* rock-salt CsCl (Fm-3m): LDA+SOC (remark: doubtful) hole mass (harmonic mean over directions) 1.649 m_e
* tetragonal Cu2OS (P-4m2, #115): MACE-MPA-0 (machine-learned potential) bulk modulus 97 GPa
* orthorhombic MnFe2Ni (Pmmm, #47): vdW-DF-cx net magnetic moment 2.0 μB/atom
* hexagonal Ba3PBi (P63/mmc, #194): DFT-PBE calculated band gap 0.0 eV
* hafnium(IV) selenide (HfSe2), atomically thin sheet, two layers, parallel, Se over Se: DFT (LDA) electron affinity 5.3 eV
* delta-NbNi3: DFT-PBE formation energy -0.3 eV/atom; vs expt.: formation enthalpy -130 kJ/mol, or -0.33 eV per atom (give or take 0.049, by calorimetry)
* orthorhombic MnFeW2Si4 (Pmm2, #25), 1 + 1 superlattice: RPBE density of states within about 0.4 eV of the Fermi level 0.622 states/eV per atom, spin polarisation near the Fermi level -0.02 %, largest spin moment on one atom 1.234 μB
* orthorhombic MnPtPdNi (Pmmm, #47): DFT-PBEsol formation energy -0.2 eV/atom
* ZnCdHg2S4 (Pm), 3 + 3 superlattice: DFT-PBEsol (remark: doubtful: the gap is so narrow that the bands may be inverted) hole mass (harmonic mean over directions) 0.133 m_e
* Cd2Hg2Zn2Se3S3 (Pm), 1 + 1 superlattice: DFT-PBEsol formation energy -0.5 eV/atom
* WSeTe, sheet, two layers, turned 180°, Te over Se: PBE+D3(BJ) lattice constant a 3.386 Å, mean distance to the nearest neighbour 2.603 Å, height between the outermost atoms 10.78 Å, spacing of the two layers' centres 7.265 Å
* monoclinic PdNiSiGe (P21, #4), 2 + 2 superlattice: MACE-MPA-0 (machine-learned potential) bulk modulus 136 GPa